DFT results

formula  symmetry  case  method  remark  result  expt.
YCo3B2  #191  under 20 GPa  PET-OMat-S (machine-learned potential)  -  lowest q = 0 optical phonon frequency ν_opt (minus sign if imaginary) 173.2 cm^-1  -
CaNi3ZnAl  #10  -  r2SCAN  -  lowest q = 0 optical phonon frequency ν_opt (minus sign if imaginary) 124.1 cm^-1  -
CsNCO  R3m  -  r2SCAN  -  mean atomic volume 27.2 A^3/atom  -
Mg2Zr2Al  #139  -  PBEsol  without LO-TO splitting  top zone-centre optical mode 315 cm^-1  -
VWRhPd  #47  -  HSE06  -  N(E) within ~0.2 eV of EF 0.458 states/eV per atom; average Fermi velocity 6.353 10⁵ m/s; Voigt–Reuss–Hill shear modulus 142.4 GPa; VRH-averaged elastic modulus E 364.8 GPa; ν_VRH 0.281; isotropic aggregate VP 5.962 km s⁻¹  -
Li2HfZn2In  I4/mmm  -  PBEsol  doubtful  mixing enthalpy with respect to P4/mmm Li2HfZn3 and P4/mmm Li2HfIn3 4.310 meV atom⁻¹  -
NiPtBi2  #164  -  r2SCAN  -  unit-cell edge length a 4.282 Å; c lattice constant 5.327 Å; calculated density 13.19 g/cc; mean nearest-neighbour distance 2.718 Å  -
SiF4  #217  -  HSE06+D3  doubtful: two programs disagree under rev-vdW-DF2  mean atomic volume 16.0 A^3/atom  volume 15.83 Å³/atom (diffraction)